Simulation summary

Within rev-vdW-DF2, SnTiTe<sub>4</sub> (space group P-3m1) (P = 1.5 GPa) is found to have a unit-cell parameter a of 3.927 angstrom, a lattice constant c of 12.70 angstrom, a ρ of 6.628 g cm⁻³, an average nearest-neighbor distance ⟨d<sub>NN</sub>⟩ of 2.862 angstrom, a shortest Te–neighbor distance in the first coordination shell of 2.791 angstrom and a longest center-to-vertex distance in the Te coordination polyhedron of 2.932 angstrom.
Within PBEsol, orthorhombic KNbO<sub>3</sub> is found to have a unit-cell parameter a of 3.963 angstrom, a cell length b of 5.681 angstrom, a lattice constant c of 5.698 angstrom, a ρ of 4.660 g cm⁻³, an average nearest-neighbor distance ⟨d<sub>NN</sub>⟩ of 2.078 angstrom and a d<sub>min</sub>(Nb–any atom) of 1.887 angstrom. In the lab, it shows a = 4.007 Å (perovskite, on the paper's own axes) and a density of 4.62 g/cm³ (distorted perovskite).
Within PBE, Ti<sub>3</sub>CoAl<sub>2</sub>C (space group Fd-3m) is found to have a unit-cell parameter a of 11.43 angstrom.
ordered CdSe<sub>0.25</sub>Te<sub>0.75</sub> (space group Pm) was studied in PBEsol, where its unit-cell parameter a equals 7.405 angstrom, its cell length b equals 4.523 angstrom, its lattice constant c equals 7.824 angstrom, its ρ equals 5.776 g cm⁻³, its average nearest-neighbor distance ⟨d<sub>NN</sub>⟩ equals 2.727 angstrom and its lattice angle β of the conventional cell equals 90.04 degrees.
FeAsCl (space group Pmn2<sub>1</sub>) (P = 2.5 GPa) was studied in PBEsol, where its unit-cell parameter a equals 3.367 angstrom, its cell length b equals 5.683 angstrom, its lattice constant c equals 4.800 angstrom, its ρ equals 6.010 g cm⁻³, its average nearest-neighbor distance ⟨d<sub>NN</sub>⟩ equals 2.238 angstrom and its shortest Cl–neighbor distance in the first coordination shell equals 2.255 angstrom.
Within r2SCAN, Ta (space group Im-3m) is found to have a unit-cell parameter a of 3.308 angstrom, a ρ of 16.60 g cm⁻³, an average nearest-neighbor distance ⟨d<sub>NN</sub>⟩ of 2.865 angstrom, a shortest Ta–neighbor distance in the first coordination shell of 2.865 angstrom and a longest center-to-vertex distance in the Ta coordination polyhedron of 2.865 angstrom. As measured, it has a = 3.303 Å (body-centered cubic, 293 K) and a density of 16.69 g/cm³ (298 K).
Within PBE, Ti<sub>4</sub>CN<sub>3</sub> (space group C2/m) (-2% isotropic strain within the (010) plane) is found to have a unit-cell parameter a of 9.819 angstrom, a cell length b of 3.051 angstrom, a lattice constant c of 5.121 angstrom, a ρ of 5.396 g cm⁻³, an average nearest-neighbor distance ⟨d<sub>NN</sub>⟩ of 2.088 angstrom and a shortest Ti–neighbor distance in the first coordination shell of 2.083 angstrom.
Within PBEsol, LaYO<sub>3</sub> (space group P3m1) (P = 10 GPa) is found to have a unit-cell parameter a of 3.732 angstrom, a lattice constant c of 5.665 angstrom, a ρ of 6.704 g cm⁻³, an average nearest-neighbor distance ⟨d<sub>NN</sub>⟩ of 2.270 angstrom, a shortest O–neighbor distance in the first coordination shell of 2.165 angstrom and a longest center-to-vertex distance in the O coordination polyhedron of 3.005 angstrom.
InGa<sub>3</sub>P<sub>2</sub>As<sub>2</sub> (space group Pmm2) was studied in PBEsol, where its unit-cell parameter a equals 3.986 angstrom, its cell length b equals 3.998 angstrom, its lattice constant c equals 11.35 angstrom, its ρ equals 4.917 g cm⁻³, its average nearest-neighbor distance ⟨d<sub>NN</sub>⟩ equals 2.424 angstrom and its shortest As–neighbor distance in the first coordination shell equals 2.441 angstrom.
Within r2SCAN, CrTi<sub>2</sub>VC<sub>4</sub> (space group C2/m) (+1.6% isotropic strain within the (100) plane) is found to have a unit-cell parameter a of 9.824 angstrom, a cell length b of 3.017 angstrom, a lattice constant c of 5.231 angstrom, a ρ of 5.366 g cm⁻³, an average nearest-neighbor distance ⟨d<sub>NN</sub>⟩ of 2.104 angstrom and a shortest Ti–neighbor distance in the first coordination shell of 2.149 angstrom.
Within PBE, ordered NbW<sub>0.5</sub>Mo<sub>1.5</sub> (space group Cmm2) (-3% isotropic strain within the (001) plane) is found to have a unit-cell parameter a of 3.109 angstrom, a cell length b of 4.409 angstrom, a lattice constant c of 14.01 angstrom, a ρ of 11.37 g cm⁻³, an average nearest-neighbor distance ⟨d<sub>NN</sub>⟩ of 2.698 angstrom and a shortest W–neighbor distance in the first coordination shell of 2.698 angstrom.
Within PBEsol, Ta<sub>2</sub>NbSi<sub>6</sub> (space group C222) is found to have a unit-cell parameter a of 4.765 angstrom, a cell length b of 8.256 angstrom, a lattice constant c of 6.560 angstrom, a ρ of 8.020 g cm⁻³ and an average nearest-neighbor distance ⟨d<sub>NN</sub>⟩ of 2.566 angstrom.
LiHS (space group Pmc2<sub>1</sub>) (uniaxially strained by -3% along [010]) was studied in PBEsol, where its unit-cell parameter a equals 6.182 angstrom, its cell length b equals 3.747 angstrom, its lattice constant c equals 7.712 angstrom, its ρ equals 1.488 g cm⁻³, its average nearest-neighbor distance ⟨d<sub>NN</sub>⟩ equals 1.719 angstrom and its shortest H–neighbor distance in the first coordination shell equals 1.359 angstrom. Experiment gives LiHS (Pmc21) a = 6.149, b = 3.938, c = 7.834 Å (diffraction, on the paper's own axes). Experiment gives unstrained LiHS (P42/mmc) a density of 1.38 g/cm³.
ZrTaC2 (space group P4/mmm) (+1.6% biaxial strain in the (001) plane) was studied in PBE, where its unit-cell parameter a equals 3.297 angstrom, its lattice constant c equals 4.536 angstrom, its ρ equals 9.979 g cm⁻³, its average nearest-neighbor distance ⟨d<sub>NN</sub>⟩ equals 2.268 angstrom, its shortest Ta–neighbor distance in the first coordination shell equals 2.268 angstrom and its longest center-to-vertex distance in the Ta coordination polyhedron equals 2.331 angstrom.
ordered Sc<sub>0.5</sub>Ga<sub>0.5</sub>N (space group P4/mmm) (+4.5% isotropic strain within the (001) plane) was studied in PBE, where its unit-cell parameter a equals 3.256 angstrom, its lattice constant c equals 4.294 angstrom, its ρ equals 5.205 g cm⁻³, its average nearest-neighbor distance ⟨d<sub>NN</sub>⟩ equals 2.147 angstrom, its shortest Sc–neighbor distance in the first coordination shell equals 2.147 angstrom and its longest center-to-vertex distance in the Sc coordination polyhedron equals 2.302 angstrom.
ErSmMn<sub>12</sub>As<sub>7</sub> (space group P-6) was studied in PBE, where its unit-cell parameter a equals 9.891 angstrom and its lattice constant c equals 3.654 angstrom.
Within PBEsol, CdZnSSe (space group P3m1) (+3.6% uniaxial strain along [0001]) is found to have a unit-cell parameter a of 3.966 angstrom, a lattice constant c of 6.958 angstrom, a ρ of 5.060 g cm⁻³, an average nearest-neighbor distance ⟨d<sub>NN</sub>⟩ of 2.456 angstrom, a shortest S–neighbor distance in the first coordination shell of 2.405 angstrom and a longest center-to-vertex distance in the S coordination polyhedron of 2.540 angstrom.
InBAsSb (space group Pmm2) was studied in PBEsol, where its unit-cell parameter a equals 3.428 angstrom, its cell length b equals 4.049 angstrom, its lattice constant c equals 6.420 angstrom, its ρ equals 6.006 g cm⁻³, its average nearest-neighbor distance ⟨d<sub>NN</sub>⟩ equals 2.280 angstrom and its shortest B–neighbor distance in the first coordination shell equals 2.066 angstrom.
Co (space group Fm-3m) was studied in PBE, where its unit-cell parameter a equals 3.518 angstrom, its ρ equals 8.990 g cm⁻³, its average nearest-neighbor distance ⟨d<sub>NN</sub>⟩ equals 2.488 angstrom, its shortest Co–neighbor distance in the first coordination shell equals 2.488 angstrom and its longest center-to-vertex distance in the Co coordination polyhedron equals 2.488 angstrom. When it is measured, a = 3.55 Å (fcc, 298 K) and the density is 8.7 g/cm³ (β, fcc (A1), 291 K).
Li20ErGd2As6 (space group Fm-3m) was studied in PBE+U, where its unit-cell parameter a equals 12.93 angstrom.
Mg<sub>2</sub>Cd<sub>6</sub>S<sub>3</sub>Se<sub>5</sub> (space group Cm) (-2% isotropic strain within the (001) plane) was studied in r2SCAN, where its unit-cell parameter a equals 27.95 angstrom, its cell length b equals 4.161 angstrom, its lattice constant c equals 7.495 angstrom, its ρ equals 4.771 g cm⁻³, its average nearest-neighbor distance ⟨d<sub>NN</sub>⟩ equals 2.541 angstrom and its shortest S–neighbor distance in the first coordination shell equals 2.424 angstrom.
CoPt2NiSi4 (space group Pm) was studied in PBE, where its unit-cell parameter a equals 5.374 angstrom, its cell length b equals 3.428 angstrom, its lattice constant c equals 5.906 angstrom, its ρ equals 9.467 g cm⁻³, its average nearest-neighbor distance ⟨d<sub>NN</sub>⟩ equals 2.326 angstrom and its lattice angle β of the conventional cell equals 90.15 degrees.
Within PBEsol, MoCo<sub>2</sub> (space group Fd-3m) is found to have a unit-cell parameter a of 6.544 angstrom, a ρ of 10.13 g cm⁻³, an average nearest-neighbor distance ⟨d<sub>NN</sub>⟩ of 2.447 angstrom, a shortest Co–neighbor distance in the first coordination shell of 2.314 angstrom and a longest center-to-vertex distance in the Co coordination polyhedron of 2.314 angstrom.
Within PBEsol, YBaCuFeO<sub>5</sub> (space group P4mm) (-1.2% isotropic strain within the (001) plane) is found to have a unit-cell parameter a of 3.809 angstrom, a lattice constant c of 7.658 angstrom, a ρ of 6.360 g cm⁻³, an average nearest-neighbor distance ⟨d<sub>NN</sub>⟩ of 2.045 angstrom, a shortest O–neighbor distance in the first coordination shell of 1.843 angstrom and a longest center-to-vertex distance in the O coordination polyhedron of 1.949 angstrom. In the lab, unstrained YBaCuFeO5 (oxygen-deficient perovskite, tetragonal, P4mm) shows a = 3.893 Å (neutron powder diffraction).